{"formula": "Zn₄CdMg₃Si₆As₁₂S₂", "sg": "P1, no. 1", "xc": "r²SCANh", "energy of formation [eV/atom]": -0.47}
{"formula": "Ti2O3", "sg": "Pca21", "xc": "r²SCAN+U", "remark": "the magnetic order is undecided", "largest atomic moment [μB]": 0.69, "magnetisation [T]": 0.00, "lead of parallel spins over the best other order [meV per magnetic atom]": -5.1}
{"formula": "Ti₄ON₃", "sg": "Pm3̄m, no. 221", "xc": "r²SCAN", "width of the clear window above the lowest plasmon [eV]": 0.00, "width of the hyperbolic range of photon energy [eV]": 0.00, "chroma C*": 19, "lightness L*": 92, "redness a*": -2, "yellowness b*": 19}
{"formula": "VRu2Rh8Ir", "sg": "Pmm2", "xc": "r²SCAN", "density [g/cm³]": 12.89, "energy above competing phases [meV/atom]": 25, "cohesive energy [eV/atom]": 5.80, "states at Fermi level [per eV per atom]": 1.04}
{"formula": "Ba2TiTaO6", "sg": "Fm-3m", "xc": "GGA-PBEsol", "bulk modulus [GPa]": 181}
{"formula": "ScCaAsF₂", "sg": "P3m1, no. 156", "xc": "HSEsol", "remark": "without LO-TO splitting", "top optical phonon [cm-1]": 356}
{"formula": "NiPtS2Br2", "sg": "P-3m1", "xc": "HSE", "theoretical least direct gap [eV]": 2.52}
{"formula": "As₂Te₃", "sg": "P6₃/mmc, no. 194", "case": "NM calculation", "observed": "As2Te3 (C2/m): volume 28.35 Å³/atom (300 K, diffraction)", "xc": "rev-vdW-DF2", "volume [Å³/atom]": 28.2}
{"formula": "Ga₄LiGeO₈", "sg": "F4̄3m, no. 216", "xc": "r²SCAN, harmonic", "lowest optical phonon at Γ (negative if imaginary) by r2SCAN [cm⁻¹]": 119, "highest phonon at Γ without the LO shift by r2SCAN [cm⁻¹]": 649, "lowest phonon among the waves that double the cell (negative if imaginary) by r2SCAN [cm⁻¹]": -547, "most imaginary phonon (negative, or 0 if there is none) by r2SCAN [cm⁻¹]": -547, "top of the phonon spectrum by r2SCAN [cm⁻¹]": 656}
{"formula": "MgCa₄S₅", "sg": "Immm, no. 71", "case": "(130)-oriented surface", "xc": "r²SCAN", "surface energy [J/m2]": 0.63}
{"formula": "HfO₂", "sg": "Pnma, no. 62", "case": "(001)-oriented surface", "xc": "r²SCAN", "surface energy [J/m2]": 0.82}
{"formula": "CaSiN₂", "sg": "P2₁2₁2₁, no. 19", "case": "(101)-oriented surface, differently terminated", "xc": "r²SCAN", "remark": "may be polar", "surface energy [J/m2]": 2.05}